Simulation summary

Ga2AlBN4 in Pm
functional: DFT-LDA
reciprocal of the direction-averaged inverse hole effective mass: 0.626 m0

delafossite LaCuO2
functional: vdW-DF
remark: doubtful
reciprocal of the direction-averaged inverse hole effective mass: 2.181 m0

C5FeO5 in C2/c, ε_biax = +2.4% in the (100) plane
functional: rVV10
cell volume per atom: 15.7 A^3/atom
measured: unstrained C5FeO5 (C2/c): volume 16.01 Å³/atom (diffraction)

SrPd5Ge2 in Immm
functional: PET-OMat-S (machine-learned potential)
remark: without LO-TO splitting
ω_max(Γ): 241 cm^-1